Simulation summary

When B4N3P (space group Cm, no. 8) (sheared by +3.6% between the [010] and [100] axes) is calculated with r2SCAN, the calculated minimum direct band gap is 2.320 eV.
Experiment gives TiPd3 (Pm-3m) a volume of 13.94 Å³/atom (diffraction). We ran RPBE on L12 TiPd3 and found that its mean atomic volume is 15 Å³/atom.
When Cs4PtPd (space group R-3m, no. 166) is calculated with PBEsol, the effective mass of electrons is 0.52 m_0.
Experimentally, unstrained CaSe (Fm-3m) has a highest zone-centre phonon of 168 cm⁻¹ (single crystal, infrared reflection). We ran PBEsol on rock-salt CaSe (space group Fm-3m) (+2.4% uniaxial strain along [111]) (remark: without LO-TO splitting) and found that its ω_max(Γ) is 179 cm^-1.
When CuPt-ordered Ga0.5Al0.5As (ε_[0001] = +2.4%, uniaxial) is calculated with PBEsol, the mean atomic volume is 23 Å³/atom.
We ran r2SCAN on Ti6InSb (space group P-6m2, no. 187) (at 7.5 GPa) and found that its density of electronic states g(E) within roughly 0.2 eV on either side of the Fermi level is 0.946 states/eV per atom.
When CdSnO3 (space group C2/m, no. 12) (biaxial ε_∥ = -0.8%, (100) plane) is calculated with LDA (remark: doubtful), the directionally averaged hole effective mass (harmonic mean) is 1.080 m_0.
When Cu2PbO2 (space group C2/c) is calculated with PBE (remark: doubtful), the directionally averaged hole effective mass (harmonic mean) is 1.396 m_0.
Measurements on NbN (phase not stated) find a formation enthalpy of -59 kcal/mol (298 K). We ran PBE on δ′-NbN and found that its heat of formation is -1.1 eV per atom.
When TiS (space group P63/mmc) (+3% uniaxial strain along [11-20]) is calculated with PBEsol, the lowest zone-center optical phonon frequency (negative if imaginary) is 247.3 cm^-1.
When Mg2Cd4ZnHgTe8 (space group Imm2) (-1% biaxial strain in the (001) plane) is calculated with PBE, the elastic strain energy is 0.866 meV atom⁻¹ and the mean in-plane stress σ_∥ (positive = tensile) is -0.400 GPa.
When Li2CuSb (space group F-43m, no. 216) (biaxial ε_∥ = +2%, (001) plane) is calculated with revPBE, the elastic strain energy is 2.274 meV atom⁻¹ and the mean in-plane stress σ_∥ (positive = tensile) is 1.138 GPa.
We ran PBE on TiSi2O6 (space group C222, no. 21) and found that its mean atomic volume is 16 Å³/atom.
We ran PBE+D3(BJ) on LuOI (space group P4/nmm, no. 129) (biaxial ε_∥ = -2%, (001) plane) and found that its total (electronic + ionic) dielectric constant is 13.
When TaMoS2Se2 (space group P3m1, no. 156) (at 4.5 GPa) is calculated with PBE+D3(BJ), the volume strain ε_V is -6.641 %.
When L12 Fe3Ni is calculated with PBEsol, the density of electronic states g(E) within roughly 0.2 eV on either side of the Fermi level is 1.351 states/eV per atom and the average Fermi velocity is 2.740 10⁵ m/s.
We ran PBE on TaV2MoSe6 (space group R3, no. 146) (biaxial ε_∥ = +1.5%, (0001) plane) (remark: doubtful: the average over energy may be far from the value at the Fermi level itself, and can even change the other way) and found that its spin polarisation in the vicinity of the Fermi level is 18.44 %.
We ran PBEsol on MnRuSn4 (space group I422, no. 97) and found that its heat of formation is -0.1 eV per atom.
We ran PBE on CuSn4AuBi4 (space group C2, no. 5) (biaxial ε_∥ = +0.8%, (001) plane) and found that its calculated energy band gap is 0.0 eV.
When WMoS2Se2 (space group P3m1) (+2.4% biaxial strain in the (0001) plane) is calculated with LDA (VWN) (remark: doubtful: it includes the strain energy of another functional's geometry), the elastic strain energy is 29.16 meV atom⁻¹.
When Pd2CdAl3 (space group Fmm2, no. 42) is calculated with PBE, the density of electronic states g(E) within roughly 0.2 eV on either side of the Fermi level is 0.404 states/eV per atom.
When SiGe (space group P63/mmc) is calculated with PW91, the density of electronic states g(E) within roughly 0.2 eV on either side of the Fermi level is 0.365 states/eV per atom.
When La2RuAlO6 (space group R-3, no. 148) is calculated with SevenNet-l3i5 (machine-learned potential) (remark: without LO-TO splitting), the ω_max(Γ) is 718 cm^-1.
When Mg3Au3GaSb (space group R3m, no. 160) (using the Ag3Au3GaSb cell parameters) is calculated with PBE, the mean nearest-neighbour (NN) spacing is 2.810 angstrom and the average first-shell bond length around the Mg site is 3.054 angstrom.
When InGaS3 (space group Cm, no. 8) is calculated with LDA, the average first-shell bond length around the S site is 2.465 angstrom.
We ran TPSS on MoP (space group P63/mmc, no. 194) and found that its density of electronic states g(E) within roughly 0.2 eV on either side of the Fermi level is 0.961 states/eV per atom.
We ran BLYP on LaPd3N2I2 (space group Cc, no. 9) and found that its density of electronic states g(E) within roughly 0.4 eV on either side of the Fermi level is 0.444 states/eV per atom.
We ran PBEsol on FeB-type YPt (space group Pnma) and found that its density of electronic states g(E) within roughly 0.2 eV on either side of the Fermi level is 0.570 states/eV per atom.
When Ba2LaSbO6 (space group C2/m, no. 12) (at 12 GPa) is calculated with PW91, the calculated minimum direct band gap is 3.868 eV.
In the lab, HfO2 (phase not stated) shows a band gap of 5.6 eV (approximate, gate dielectric). When HfO2 (space group P42/nmc) (-2.4% biaxial strain in the (001) plane) is calculated with PW91, the calculated energy band gap is 4.8 eV.
We ran PBE+D3(BJ) on cubic GaN (biaxial ε_∥ = -0.75%, (001) plane) (remark: doubtful: it includes the strain energy of another functional's geometry) and found that its elastic strain energy is -0.624 meV atom⁻¹.
We ran PBE on a sheet of In3GaTe4 (+3% biaxial strain in its plane) and found that its effective mass of electrons is 0.14 m_0.